First-principles data

EV93 run on F₆MoNaTl₂ (space group Fm-3m), (111)-plane biaxial strain: -1% finished: largest atomic spin magnetic moment = 2.605 μ_B
HSE06 run on Y5Ga (space group P4/mmm) finished: computed band gap E_g = 0.00 eV
HSE06 run on MgO₂Zn (space group Pmmn), (100)-plane biaxial strain: +0.75% finished: computed E_g^dir = 4.629 eV; vs expt.: MgO2Zn (alloy, P63mc): band gap 4.5 eV (film)
MN12-L run on TiV2N (space group P4/nmm) finished: near-Fermi-level density of states (DOS, window half-width ≈ 0.2 eV) = 0.735 states/eV per atom
LDA run on InTa₃ (space group P4/mmm) finished: average volume per atom = 17.9 A^3/atom
PBEsol run on CrNi₈V (space group P4/m), (001)-plane biaxial strain: +1.2% finished: near-Fermi-level density of states (DOS, window half-width ≈ 0.2 eV) = 1.303 states/eV per atom, energy difference ΔE with respect to the unstrained lattice = 2.515 meV/atom, avg. in-plane stress (+ = tension) = 3.154 GPa
r2SCAN run on As₂LaTa (space group R-3m) finished: (ρλ)_ab = 21.28 10⁻¹⁶ Ω m², ρλ figure of merit for c-axis transport = 31.93 10⁻¹⁶ Ω m²
HSE06 run on Zr2HfIn3 (space group P4/mmm) finished: computed band gap E_g = 0.00 eV
PET-OMat-S (machine-learned potential) run on W2Ti4C5Si (space group P3m1) (remark: doubtful: the cell is unstable against strain in DFT) finished: B_0 = 223 GPa
PET-MAD-S 1.6 (machine-learned potential) run on CaCd₂Sr (space group Fm-3m) finished: modulus of rigidity (Hill average) = 17.84 GPa, aggregate Young's modulus Y (VRH) = 44.97 GPa, elastic constant C11 = 45.66 GPa, elastic constant C12 = 24.12 GPa, elastic constant C44 = 25.02 GPa, VRH Poisson's ratio = 0.261
r2SCAN+D3(BJ)-ATM run on HfTi2SiC4 (space group P3m1), +1.6% biaxial strain in the (0001) plane finished: frequency of the lowest Γ-point optical mode (negative values denote imaginary frequencies) = 85.24 cm-1
HSE06 run on Ca₂Cs₄STe₃ (space group Cm) finished: average volume per atom = 47.7 A^3/atom
r2SCAN run on La₂Pt₃Si (space group Pmm2) finished: frequency of the lowest Γ-point optical mode (negative values denote imaginary frequencies) = 55.21 cm-1
HSE06 run on AlAu₂Cd (space group P4/mmm) finished: computed band gap E_g = 0.00 eV
LDA (VWN) run on AgPd₃ (space group C2/m) finished: near-Fermi-level density of states (DOS, window half-width ≈ 0.4 eV) = 1.346 states/eV per atom
r2SCAN+D3(BJ) run on HgSb2Se2Cl2 (space group C2/m) finished: effective mass of electrons = 0.21 mₑ